Computed values

Compound	Symmetry	System	observed	Method	Result
CaMgSeS	Amm2	-2.4% uniaxial strain along [010]	-	HSE	theoretical minimum direct band gap 3.645 eV; strain energy Es 2.898 meV atom⁻¹; uniaxial stress (tension positive) -1.634 GPa
KGeP	P3m1	-	-	M06-2X	theoretical minimum direct band gap 3.622 eV
tetragonal Mg₂Sc₂Pt₄B	I4/mmm	-	-	PET-OMat-S (machine-learned potential)	formation energy -0.77 eV/atom
Lu2Si2O7	C2/m	at 12 GPa	Lu2Si2O7 (C2/m) at ambient pressure: optical gap 7.15 eV (10 K, exciton peak in synchrotron VUV luminescence excitation)	PBE0-1/3	theoretical energy band gap 8.31 eV